DFT results

PBEsol run on LaCo2SiP [I4mm] finished: transverse speed of sound in a polycrystal = 3.336 km/s, elastic Debye temperature = 445.3 K
r2SCAN run on Ag2InSe2S [Cc], Ga-on-In substitution (GaIn), 1 in every 6 substituted finished: lattice constant a = 7.205 Å, lattice constant b = 12.63 Å, lattice constant c = 7.135 Å, mean distance from the doped site to its 4 nearest neighbours = 2.392 Å, change in volume per atom = -1.306 %
PBEsol run on SrAu3Sn3 [Pmmn], (010) face, t_film = 11.2 Å finished: work function = 4.0 eV
HSE06 run on Ti2Ni3 [Cmcm], Pt substituting for Ni (next to 7 Ni and 5 Ti), 8.33% Pt finished: density of states within about 0.4 eV of the Fermi level = 0.454 states/eV per atom
PBEsol run on HfPd2Au6 [C2/m], (001) face, t_film = 12.3 Å finished: density of states within about 0.2 eV of the Fermi level = 0.359 states/eV per atom
r2SCAN+rVV10 run on Lu2GeSiO7 [Cm], neutral missing O atom (VO) (site 3 of 5), 33-atom supercell, referenced to the pure elements (remark: doubtful: it includes the strain energy of another functional's geometry) finished: formation energy = 4.7 eV
PBEsol run on Au2Ag4In3Sn [Amm2] finished: formation energy = 0.0 eV/atom
LDA run on Na2YScSe4 [P2/m] (remark: doubtful: it includes the strain energy of another functional's geometry) finished: formation energy = -1.7 eV/atom
EAM (force field) run on NiAl5 [P4/mmm] finished: shear modulus (Hill average) = 34.82 GPa, Young's modulus (Hill average) = 93.29 GPa, elastic constant C11 = 139.3 GPa, elastic constant C12 = 69.36 GPa, elastic constant C13 = 87.72 GPa, elastic constant C33 = 107.2 GPa
PBEsol run on V6Mo [C2/m], (100) face, t_film = 13.3 Å finished: surface energy = 3.1 J/m2
SevenNet-0 (machine-learned potential) run on CaAgCu4 [I-4m2] finished: longitudinal speed of sound in a polycrystal = 4.375 km/s, transverse speed of sound in a polycrystal = 2.090 km/s, elastic Debye temperature = 281.3 K
vdW-DF2 run on InGeTe [R-3m], Al-on-In substitution (AlIn), 1 in every 8 substituted finished: substitution energy = -0.6 eV
HISS run on FeB [Cmcm] finished: density of states within about 0.4 eV of the Fermi level = 0.153 states/eV per atom, spin polarisation near the Fermi level = -23.25 %, largest spin moment on one atom = 3.119 μB; vs measured: FeB (Pnma): ordered moment 1.1 μB (for Fe, 4 K, magnetisation)
r2SCAN+D3(BJ) run on Nb2Te [P4/nmm] finished: density of states within about 0.2 eV of the Fermi level = 0.683 states/eV per atom
PET-OMat-S (machine-learned potential) run on Co7Cu [R-3m] finished: elastic constant C44 = 75.49 GPa, Poisson's ratio (Hill average) = 0.281
vdW-DF2 run on CaNiAl [Pbcm] (remark: doubtful: it includes the strain energy of another functional's geometry) finished: formation energy = -0.5 eV/atom
r2SCAN run on Mg2CuTeO6 [P1], neutral missing Mg atom (VMg) (6-fold site), 30 atoms per supercell finished: largest spin moment on one atom = 0.884 μB
PET-OMat-S (machine-learned potential) run on ZrVCo [Imma] finished: volume = 15 Å³/atom
r2SCAN run on rock-salt YbP, neutral missing Yb atom (VYb), 32 atoms per supercell (remark: doubtful) finished: density of states within about 0.4 eV of the Fermi level = 4.461 states/eV per atom
rVV10 run on K2Cu2SiC3 [I4mm] (remark: doubtful: it includes the strain energy of another functional's geometry) finished: energy of mixing from KCuC2 and KCuSi2 in the P4/mmm structure = 137.7 meV/atom
HSE06 run on NaY2AgSe4 [P2/m] finished: computed widest gap near the Fermi level = 2.538 eV, computed gap between filled and empty levels = 2.538 eV
r2SCAN run on Ti2Mo2C3 [R-3m], N-on-C substitution (NC) (next to 6 Ti), 1 in every 12 substituted finished: lattice constant a = 3.006 Å, lattice constant c = 29.51 Å, mean distance from the doped site to its 6 nearest neighbours = 2.145 Å, change in volume per atom = -0.559 %
CAM-B3LYP run on KNaLaNbO5 [P4/nmm] finished: computed widest gap near the Fermi level = 8.175 eV, computed gap between filled and empty levels = 8.175 eV
PET-OMat-S (machine-learned potential) run on Mn2CoSb [F-43m], (110) surface, 8.3 Å film finished: surface energy = 1.1 J/m2